optB88-vdW gives Zn₂P₂S₆ (zinc hexathiohypodiphosphate) (C2/m) a formation energy of -0.5 eV/atom. LAK gives cubic boron nitride a formation energy of -1.2 eV/atom. As measured, it has a formation enthalpy of -266.8 kJ/mol (cubic (c-BN), 298 K, fluorine combustion calorimetry). revPBE+D3 predicts that disodium sulfate-V has a formation energy of -1.8 eV/atom. Measurements on it find a formation enthalpy of -1384.5 kJ/mol (298 K). PBE gives delafossite silver indium oxide a formation energy of -1.0 eV/atom. PBEsol predicts that FeB-type manganese monoboride has a formation energy of -0.5 eV/atom. Experimentally, MnB (Pnma) has a formation enthalpy of -75.3 kJ/mol (298 K). PBEsol predicts that Gd(NO3)(OH)2 (P21) has a formation energy of -1.6 eV/atom. PET-OMATPES (a learned potential that was trained on r²SCAN), at its own relaxed structure and not DFT's predicts that beta-trigermanium tetranitride has a formation energy of -0.2 eV/atom. Experimentally, Ge3N4 (phase not stated) has a formation enthalpy of -15.7 kcal/mol (298 K). HSEsol gives rock-salt ThN (Fm-3m) a formation energy of -1.7 eV/atom. When it is measured, the formation enthalpy is -90.6 kcal/mol (298 K, derived using literature Th3N4 formation enthalpy and assumed heat capacity change, N2 equilibrium pressure). RPBE gives β-Mo₂Bi₂O₉ a formation energy of -1.6 eV/atom. PBE gives spinel mercury thiochromite a formation energy of -0.6 eV/atom. PBEsol predicts that GaDy₄SbS₉ (Aea2) has a formation energy of -1.6 eV/atom. rVV10 predicts that CdCl2-type CoCl2 (R-3m) has a formation energy of -0.8 eV/atom. In the lab, CoCl2 (R-3m) shows a formation enthalpy of -325.4 kJ/mol (298 K). SCAN gives β-potassium tetrahydridoborate a formation energy of -0.5 eV/atom. In the lab, KBH4 (Fm-3m) shows a formation enthalpy of -227.4 kJ/mol, or -0.3928 eV/atom (298 K). vdW-DF-cx gives monoclinic copper difluoride a formation energy of -1.5 eV/atom. In the lab, it shows a formation enthalpy of -542.7 kJ/mol, or -1.875 eV/atom (298 K). r²SCAN0 predicts that chalcopyrite AgInS2 (I-42d) has a formation energy of -0.7 eV/atom. B3LYP gives RbAuCl₄ (rubidium tetrachloroaurate(III)) (C2/c) a formation energy of -1.0 eV/atom. In the lab, it shows a formation enthalpy of -614 kJ/mol (isoperibol solution calorimetry).